Within ωB97X, ZnInAsSe in R3m (under biaxial strain of +1% in the (0001) plane, other dimensions fixed) (remark: doubtful: the run may have ended in a false, metastable or unconverged electronic or spin state) is found to have a calculated Eg^dir of 4.929 eV.
Within r²SCAN, Sc2InGaN4 in P2/m is found to have a B0 of 209 GPa.
ordered GaAs0.6Sb0.4 in I-4m2 was studied in PBEsol, where its lowest ω_opt(Γ) (< 0 if imaginary) equals 44.78 cm-1, its directionally averaged lattice thermal conductivity κL at 300 K equals 16.59 W/mK, its phonon thermal conductivity perpendicular to the c-axis at 300 K equals 18.87 W/mK and its direction-averaged lattice contribution to the thermal conductivity at 300 K with every element isotopically pure equals 16.87 W/mK.
Within r²SCAN, MgLaZn2Ge2 in P-3m1 is found to have an ab-plane electron-phonon resistivity at 300 K of 19.95 μΩ cm, a c-axis ρe-ph at 300 K of 53.45 μΩ cm, a dimensionless electron–phonon coupling λel-ph of 0.559 and an electron mean free path (EMFP) at 300 K of 6.807 nm.
Within PBEsol, Rh2Ni3 in Immm is found to have a DOS near EF (about ±0.2 eV) of 1.913 states/eV per atom, a spin polarization near EF of -2.41 %, a shear modulus (VRH average) of 101.5 GPa, a VRH Young's modulus of 263.8 GPa, a highest spin magnetic moment among all atomic sites of 0.409 Bohr magnetons and a Poisson's ratio (Hill) of 0.300.
Within LDA, Sb2S2Te in R3m (remark: doubtful: it includes the strain energy of another functional's geometry) is found to have a relative total energy (R-3m phase taken as zero) of -70.27 meV per atom.
chalcopyrite AgInSe2 (under biaxial strain of +1.5% in the (110) plane, other dimensions fixed) was studied in PET-OMat-S (machine-learned potential) (remark: without LO-TO splitting), where its ω_max(Γ) equals 183 cm-1. When unstrained AgInSe2 (I-42d) is measured, the highest zone-centre phonon is 219 cm⁻¹ (single crystal, polarised far-infrared reflectivity at room temperature).
Hf2AlC MAX phase in P63/mmc was studied in HSE06, where its ΔEf equals -0.79 eV atom⁻¹.
Ba2LaRuO6 in P-1 (biaxial ε∥ = +0.5%, (100) plane) was studied in HSE06 (remark: not the ground state), where its longest Ba bond length in the first coordination shell equals 3.311 Å and its relative change in the (100) interplanar spacing equals -0.529 %.
Within HSE06, ScPd2Ga in P4/mmm (remark: without LO-TO splitting) is found to have an ω_max(Γ) of 266 cm-1.
Within TASK, CsRbLi2Te2 in P4mm is found to have a me* of 0.60 m_e.
PtSSe in P2/m was studied in r2SCAN+D3(BJ), where its volume equals 20.0 A^3/atom.
Within HISS, BiSb3S6 in Cm (under 1 GPa pressure) is found to have a calculated Eg^dir of 1.117 eV.
ZrPt3S8 in P-3m1 was studied in BEEF-vdW (remark: doubtful: it relaxed to a cell whose proportions differ from the given one's by over 8%), where its ΔEf equals -0.61 eV atom⁻¹.
BaCu2O2 in I41/amd (at 3 GPa) was studied in r²SCAN, where its volume equals 15.9 A^3/atom. Measurements on BaCu2O2 (I41/amd) at ambient pressure find a volume of 16.48 Å³/atom (diffraction).
In3Ga2As4Bi in R3m was studied in r²SCAN, where its ΔEf equals -0.27 eV atom⁻¹.
RbLiWO4 in I-4 (-1.2% strain applied along the [001] axis) was studied in HSE06, where its calculated Eg^dir equals 6.406 eV.
Li2Tl2STe2Se in C2 was studied in LDA (remark: doubtful: it includes the strain energy of another functional's geometry), where its ΔEf equals -0.52 eV atom⁻¹.
Ga3AlAsSb3 in P3m1 was studied in PET-OMAD-S (machine-learned potential), where its shear modulus (VRH average) equals 28.42 GPa, its VRH Young's modulus equals 72.11 GPa, its stiffness matrix element C11 equals 90.72 GPa, its stiffness matrix element C12 equals 36.06 GPa, its stiffness matrix element C13 equals 25.79 GPa and its stiffness matrix element C33 equals 111.8 GPa.
Within PET-OMAD-S (machine-learned potential), Y2PtCu in Fm-3m is found to have a polycrystalline longitudinal sound velocity of 4.128 km s⁻¹, an isotropic aggregate VS of 2.123 km s⁻¹ and a θD^el of 260.0 K.
KMgCuS2 in P2/c was studied in SevenNet-0 (machine-learned potential), where its shear modulus (VRH average) equals 7.75 GPa, its VRH Young's modulus equals 20.87 GPa, its Poisson's ratio (Hill) equals 0.347, its polycrystalline longitudinal sound velocity equals 3.540 km s⁻¹, its isotropic aggregate VS equals 1.715 km s⁻¹ and its θD^el equals 198.7 K.
Within PBEsol, TiCuAl6 in Fm-3m is found to have a DOS near EF (about ±0.2 eV) of 0.396 states/eV per atom, a shear modulus (VRH average) of 60.60 GPa, a VRH Young's modulus of 153.0 GPa, a stiffness matrix element C11 of 166.2 GPa, a stiffness matrix element C12 of 78.09 GPa and a stiffness matrix element C44 of 75.00 GPa.
Within PET-OMat-S (machine-learned potential), Al2LaZn3 in P6/mmm is found to have a stiffness matrix element C44 of 41.12 GPa, a Poisson's ratio (Hill) of 0.293, a polycrystalline longitudinal sound velocity of 4.490 km s⁻¹, an isotropic aggregate VS of 2.429 km s⁻¹ and a θD^el of 301.9 K.
Nb2Cr in I4/mcm was studied in HISS, where its DOS near EF (about ±0.2 eV) equals 0.659 states/eV per atom.
Within DD-r2SCANH, Ti4Pt4Si3Ge in P-43m is found to have a calculated energy gap of 1.37 eV.
Li2AlF5 in P4/mmm was studied in PBEsol, where its volume equals 12.3 A^3/atom.
Sr2Ca4TeSe2S3 in C2 was studied in r²SCAN, where its volume equals 27.2 A^3/atom.
Mo2Ge in I4/mcm was studied in r²SCAN, where its calculated energy gap equals 0.00 eV.
Within HLE17, Sr2CaSe3 in P-3m1 is found to have a calculated energy gap of 3.04 eV.
Within r²SCAN, Mg2CdTi3Ru3Ir3 in Imm2 is found to have a ΔEf of -0.53 eV atom⁻¹.
Within TASK, In4GaAl3P8 in P-4m2 is found to have a hole conductivity effective mass (directional harmonic mean) of 0.301 m_e.
Na2SrPbCl6 in R3 was studied in r2SCAN+SOC, where its ΔEf equals -2.05 eV atom⁻¹.